DFT results

Task: estimate the GGA-PBEsol result for Ga2AlPAs2 (I-4m2).
Answer: transverse speed of sound in a polycrystal 3.187 km/s and elastic Debye temperature 376.7 K

In experiments on unstrained GaAs (F-43m), the transverse speed of sound is 3.35 km/s (300 K). In experiments on unstrained GaAs (zincblende, F-43m), the Debye temperature is 355 K.
Q: What does GGA-PBEsol give for cubic GaAs (gallium(III) arsenide) (Pa-3, no. 205) (with the lattice vectors of InAs)?
A: The transverse speed of sound in a polycrystal is 2.408 km/s and the elastic Debye temperature is 264.4 K.

Task: estimate the GGA-PBEsol result for A15 Ta3Si (Pm-3n) (remark: doubtful).
Answer: transverse speed of sound in a polycrystal 2.431 km/s and elastic Debye temperature 319.7 K

Q: What does r²SCAN give for cubic ordered Mg0.75Zn0.25O (Pm-3m, no. 221)?
A: The transverse speed of sound in a polycrystal is 5.199 km/s and the elastic Debye temperature is 812.0 K.

Task: estimate the PBE+D3(BJ) result for Al3PAs2 (P3m1).
Answer: transverse speed of sound in a polycrystal 3.584 km/s and elastic Debye temperature 424.1 K

Task: estimate the GGA-PBEsol result for monoclinic Ga2Al2N3P (Pm, no. 6).
Answer: transverse speed of sound in a polycrystal 4.403 km/s and elastic Debye temperature 623.1 K

Q: What does SevenNet-l3i5 (machine-learned potential) give for triclinic YSc2In2N5 (P-1, no. 2)?
A: The transverse speed of sound in a polycrystal is 3.771 km/s and the elastic Debye temperature is 533.9 K.

Task: estimate the PET-OMat-S (machine-learned potential) result for monoclinic HfNb3N4 (C2/c, no. 15).
Answer: transverse speed of sound in a polycrystal 4.104 km/s and elastic Debye temperature 609.8 K

As measured, WSi2 (I4/mmm) has a Debye temperature of 715 K.
Q: What does GGA-PBE give for C11b tungsten disilicide?
A: The transverse speed of sound in a polycrystal is 4.417 km/s and the elastic Debye temperature is 604.9 K.

Experiment gives Sc (P63/mmc) a transverse speed of sound of 3.07 km/s. Experiment gives Sc (phase not stated) a Debye temperature of 360 K (low temperature limit).
Q: What does GGA-PBEsol give for hexagonal Sc (scandium) (P6/mmm, no. 191)?
A: The transverse speed of sound in a polycrystal is 3.006 km/s and the elastic Debye temperature is 348.3 K.

Q: What does r²SCAN give for GeSi7 (Pmm2)?
A: The transverse speed of sound in a polycrystal is 4.967 km/s and the elastic Debye temperature is 597.7 K.

Task: estimate the PET-OMat-S (machine-learned potential) result for trigonal HfVTiN3 (P-3m1, no. 164) (P-3m1 ordering, 33% unlike pairs).
Answer: transverse speed of sound in a polycrystal 3.937 km/s and elastic Debye temperature 603.5 K

Task: estimate the PET-OMAD-S (machine-learned potential) result for tetragonal Ta4BC (P4/mcc, no. 124).
Answer: transverse speed of sound in a polycrystal 3.001 km/s and elastic Debye temperature 422.3 K

Measurements on Ni (Fm-3m) find a transverse speed of sound of 2960 m/s (from measured elastic properties) and a Debye temperature of 440 K (calorimetric, fit at T near theta/2).
Task: estimate the LDA result for fcc nickel (initial space group Fmmm, No. 69).
Answer: transverse speed of sound in a polycrystal 3.432 km/s and elastic Debye temperature 528.9 K

Measurements on PbTiO3 (P4mm) find a Debye temperature of 337 K (polycrystal, calorimetric, specific heat).
Task: estimate the GGA-PBEsol result for cubic PTO (Pm-3m, no. 221).
Answer: transverse speed of sound in a polycrystal 3.440 km/s and elastic Debye temperature 497.5 K

Q: What does PBEsol+D3(BJ) give for orthorhombic HgCd3S2Se2 (Pmm2, no. 25)?
A: The transverse speed of sound in a polycrystal is 1.413 km/s and the elastic Debye temperature is 160.9 K.